{"compound": "V3B4", "space_group": "Immm", "method": "revPBE", "DOS near E_F (about ±0.2 eV) [states/eV per atom]": 0.415}
{"compound": "Si3C", "space_group": "R3m", "system": "-3% uniaxial strain along [0001]", "method": "GFN1-xTB (tight binding)", "remark": "doubtful: it relaxed to a cell whose proportions differ from the given one's by over 8%", "lowest q = 0 optical phonon frequency ν_opt (minus sign if imaginary) [cm^-1]": 121.4}
{"compound": "Hf2PbBaO6", "space_group": "P4/mmm", "system": "under biaxial strain of -0.8% in the (001) plane", "method": "r²SCAN+SOC", "theoretical direct gap E_g,dir [eV]": 3.111}
{"compound": "zinc blende SiSn", "method": "PBEsol", "volume [Å3/atom]": 27.0}
{"compound": "Ru9WTa2", "space_group": "P4/mmm", "system": "under biaxial strain of +1% in the (001) plane", "method": "PBEsol", "DOS near E_F (about ±0.4 eV) [states/eV per atom]": 1.026, "E_strain [meV atom⁻¹]": 4.059, "⟨σ_∥⟩ (tension positive) [GPa]": 4.339}
{"compound": "CuInSe2", "space_group": "P-4m2", "system": "-1% biaxial strain in the (001) plane", "method": "PET-OMat-S (machine-learned potential)", "E_strain [meV atom⁻¹]": 0.972, "⟨σ_∥⟩ (tension positive) [GPa]": -0.613}
{"compound": "In4Ag3", "space_group": "I4/mmm", "system": "-0.75% uniaxial deformation along [001]", "method": "r²SCAN", "average transverse strain [%]": 0.320}
{"compound": "Pb2Ge3Si7", "space_group": "Cm", "method": "PBEsol", "DOS near E_F (about ±0.4 eV) [states/eV per atom]": 0.239}
{"compound": "MoW2Nb", "space_group": "P4mm", "method": "PBEsol", "volume [Å3/atom]": 16.0}
{"compound": "SnSb2Te4", "system": "sheet, +6% uniaxial strain in its plane, at right angles to a shortest lattice vector", "method": "PBEsol", "remark": "doubtful: the gap is so narrow that the bands may be crossed or inverted", "theoretical direct gap E_g,dir [eV]": 0.533}
{"compound": "GaTiSb", "space_group": "Fdd2", "system": "under biaxial strain of +0.8% in the (010) plane", "method": "LDA", "theoretical band gap E_g [eV]": 0.00}
{"compound": "V3Ba4O10", "space_group": "Fmm2", "method": "PBE+U", "largest local spin magnetic moment μ_spin [μ_B]": 1.010}
{"compound": "ZrCl3", "space_group": "P63/mcm", "system": "-1.2% biaxial strain in the (10-10) plane", "method": "LDA", "remark": "doubtful: the average over energy may be far from the value at the Fermi level itself, and can even change the other way", "DOS near E_F (about ±0.2 eV) [states/eV per atom]": 0.358}
{"compound": "Al3Zr3C5", "space_group": "P63/mmc", "system": "+3% [0001] uniaxial strain, lateral dimensions fixed", "method": "PBEsol", "DOS near E_F (about ±0.4 eV) [states/eV per atom]": 0.096, "E_strain [meV atom⁻¹]": 11.75, "longitudinal stress in uniaxial tension (+) or compression (−) [GPa]": 10.10}
{"compound": "V2Ti2CN3", "space_group": "Pmm2", "method": "rSCAN", "DOS near E_F (about ±0.2 eV) [states/eV per atom]": 0.534}
{"compound": "IrTe2", "space_group": "Pa-3", "method": "PBE+D3(BJ)", "volume [Å3/atom]": 22.5, "measured": "IrTe2 (C2): volume 23.77 Å³/atom (100 K, diffraction)"}